DFT results

vdW-DF2 run on double perovskite Ba2CoMoO6, at 5 gigapascals finished: density of states within about 0.2 eV of the Fermi level = 0.478 states/eV per atom, spin polarisation near the Fermi level = -99.95 %, largest spin moment on one atom = 2.583 μB [lab value: Ba2CoMoO6 (Fm-3m) at ambient pressure: ordered moment = 2 μB (for Co, 4 K, neutron diffraction)]
DFT-PBEsol run on LaRu3Si2 in P6/mmm, No. 191, at 12 gigapascals finished: density of states within about 0.2 eV of the Fermi level = 0.849 states/eV per atom
DFT-PBEsol run on VMoTe4 in P-6m2 finished: density of states within about 0.2 eV of the Fermi level = 0.292 states/eV per atom, spin polarisation near the Fermi level = -25.60 %, largest spin moment on one atom = 0.835 μB
DFT-PBEsol run on AlNiRu2 in Fm-3m, No. 225, at 8 gigapascals finished: density of states within about 0.2 eV of the Fermi level = 1.089 states/eV per atom, mean Fermi velocity = 2.860 10⁵ m/s